MgZnO2 [P3m1], at 3 GPa by DFT (PBEsol) -> theoretical smallest direct gap 1.747 eV; vs expt.: MgZnO2 (alloy, P63mc): band gap 4.5 eV (film)
pyrochlore Pb2Nb2O7, -0.8% (001) biaxial strain by DFT (LDA) -> mean electron effective mass 0.92 m_e